Computed values

Measurements on Li (Im-3m) find a = 3.509 Å (bcc, 293 K). At the r²SCAN level, body-centered cubic lithium shows a unit-cell edge length a of 3.477 angstrom.

Measurements on Ni3P (I-4) find a = 8.95, c = 4.386 Å (powder, X-ray diffraction). According to r2SCAN+D4, Ni3P [I-4] has a unit-cell edge length a of 8.838 angstrom and a c of 4.315 angstrom.

When LaCuOTe (P4/nmm) is measured, a = 4.181, c = 9.342 Å (Rietveld refinement of powder diffraction). At the LAK level, lanthanum copper oxytelluride (LaCuOTe) [P4/nmm, #129] shows a unit-cell edge length a of 4.228 angstrom and a c of 9.638 angstrom.

When AuHf2 (I4/mmm) is measured, a = 3.231, c = 11.606 Å (C11b). At the vdW-DF-cx level, AuHf2 [I4/mmm, #139] shows a unit-cell edge length a of 3.210 angstrom and a c of 11.542 angstrom.

In experiments on V3Ga (Pm-3n), a = 4.817 Å (A15). At the AM05 level, A15 V3Ga [Pm-3n] shows a unit-cell edge length a of 4.719 angstrom.

In the lab, PrAlO3 (R-3c) shows a = 5.35, c = 13.047 Å (diffraction). According to optB86b-vdW, praseodymium aluminate (PrAlO3) [R-3c, #167] has a unit-cell edge length a of 5.365 angstrom and a c of 12.998 angstrom.

As measured, Pt5Se4 (P21/c) has a = 6.584, b = 4.602, c = 11.1 Å (single crystal, X-ray diffraction, on the paper's own axes). At the BLYP level, luberoite (Pt5Se4) shows a unit-cell edge length a of 6.795 angstrom, a b lattice parameter of 4.797 angstrom, a c of 11.585 angstrom and a beta of 101.73 °.

In the lab, OsAs2 (Pnnm) shows a = 5.406, b = 6.175, c = 2.994 Å (298 K, diffraction, on the paper's own axes). At the vdW-DF2 level, omeiite (OsAs2) [Pnnm] shows a unit-cell edge length a of 5.612 angstrom, a b lattice parameter of 6.445 angstrom and a c of 3.190 angstrom.

At the LAK level, potassium triborate (KB3O5) [P2_1/c, #14] shows a unit-cell edge length a of 9.246 angstrom, a b lattice parameter of 6.640 angstrom, a c of 21.072 angstrom and a beta of 94.65 °.

According to LAK, disodium octaborate (Na2B8O13) [P2_1/c, #14] has a unit-cell edge length a of 8.322 angstrom, a b lattice parameter of 17.712 angstrom, a c of 6.479 angstrom and a beta of 98.06 °.

In the lab, Fe2Nb (P63/mmc) shows a = 4.835, c = 7.88 Å (C14). At the r2SCAN0 level, C14 Laves phase Fe2Nb [P6_3/mmc, #194] shows a unit-cell edge length a of 4.971 angstrom and a c of 8.138 angstrom.

Experiment gives BiTaO4 (Pnna) a = 5.638, b = 11.773, c = 4.961 Å (diffraction, on the paper's own axes). According to PBE+D3, α-bismuth tantalate has a unit-cell edge length a of 5.689 angstrom, a b lattice parameter of 11.797 angstrom and a c of 4.992 angstrom.